the SrZrO3 (100) surface in Pnma (5.8 Å thin film) was studied in PW91, where its CBM depth below vacuum equals 1.0 eV.
Measurements on MgO (Fm-3m) find an electron affinity of 1 eV. Within DFT-PBEsol, the (110) surface plane of periclase (MgO) (11.9 Å thin film) is found to have a CBM depth below vacuum of 2.5 eV.
Within PBE+D3, an isolated sheet of Sb4Se5S is found to have a CBM depth below vacuum of 4.9 eV.
Within DFT-PBEsol, the Ga2Al2SiO8 (001) surface in C2/m (7.5 Å thin film) is found to have a CBM depth below vacuum of 5.1 eV.
In the lab, the (100) surface of Ga2O3 (C2/m) shows an electron affinity of 4 eV (single crystal, (100) face, photoemission spectroscopy). The (100) surface of β-Ga2O3 in C2/m (17.9 Å film) was studied in optB86b-vdW, where its CBM depth below vacuum equals 4.9 eV.
Within DFT (LDA), the RbAgHfTe3 (010) surface in P21/m (8.3 Å thin film) is found to have a CBM depth below vacuum of 3.6 eV.
the In2AlP2Sb (100) surface in Imm2 (6.3 Å thin film) was studied in DFT-PBEsol, where its CBM depth below vacuum equals 4.8 eV.
As measured, AlN (P63mc) has an electron affinity of 1.9 eV. Within PBE+D4, the (110) surface of AlN in Fm-3m (7.2 Å film) is found to have a CBM depth below vacuum of 3.9 eV.
Within DFT-PBE, the PbSn4Se5 (110) surface in I4/mmm (12.0 Å thin film) is found to have a CBM depth below vacuum of 3.6 eV.
Within HSE06@PBE, the 2H-SiGe (11-20) surface (9.8 Å film with H-terminated surfaces) is found to have a CBM depth below vacuum of 3.0 eV.
An isolated sheet of TiSnS4 in Cm (number of layers: 2) was studied in r²SCAN+rVV10 (remark: doubtful), where its CBM depth below vacuum equals 6.4 eV.
Within LAK, the (110) surface of β-HgS in F-43m (16.6 Å film) is found to have a CBM depth below vacuum of 5.2 eV.
the Ga2S2Se (100) surface in Imm2 (5.6 Å thin film) was studied in DFT (LDA), where its CBM depth below vacuum equals 4.4 eV.
Within DFT-PBEsol, Ge substituting for B in a sheet of BN (1 in 16) (remark: doubtful) is found to have a CBM depth below vacuum of 4.2 eV.
Within HSE06@PBE, the perovskite BaZrS3 (001) surface (6.9 Å thin film) is found to have a CBM depth below vacuum of 3.8 eV.
Within DFT-r2SCAN, the (010) surface of Al3InP2Sb2 in Cm (6.3 Å film) is found to have a CBM depth below vacuum of 4.8 eV.
Within LDA+U, an isolated sheet of InCr3O4Cl4 in Pmm2 (1 monolayer) (remark: doubtful) is found to have a CBM depth below vacuum of 5.1 eV.
the LiInTe2 (11-20) surface in P3m1 (9.0 Å thin film) was studied in DFT-PBEsol, where its CBM depth below vacuum equals 4.5 eV.
Experimentally, HfO2 (phase not stated) has an electron affinity of 2.7 eV. Within DFT-PBE, the (010) surface of monoclinic HfO2 in P21/c (10.4 Å film) is found to have a CBM depth below vacuum of 1.7 eV.
An isolated sheet of In2SeS in R3m (number of layers: 2) was studied in PBE+D3(BJ) (remark: doubtful), where its CBM depth below vacuum equals 4.9 eV.
In the lab, Zn0.8Mg0.2O (P63mc) shows an electron affinity of 3.7 eV (film, UPS and UV-vis Tauc gap). Within DFT-PBE, the (100) surface of MgZn4O5 in I-4 (7.2 Å film) is found to have a CBM depth below vacuum of 4.4 eV.
Within PBE+D3(BJ), an isolated sheet of MoSTe in Cm (1 monolayer) is found to have a CBM depth below vacuum of 3.9 eV.
Measurements on InN (P63mc) find an electron affinity of 5.8 eV (approximate value). Within PBE+D3(BJ), the cubic InN (110) surface (5.3 Å thin film) is found to have a CBM depth below vacuum of 4.5 eV.
As measured, the (110) surface of ZnSe (F-43m) has an electron affinity of 4.12 eV ((110) face, photoemission ionisation energy minus band gap). the zinc-blende ZnSe (110) surface (10.0 Å thin film) was studied in DFT-r2SCAN, where its CBM depth below vacuum equals 3.6 eV.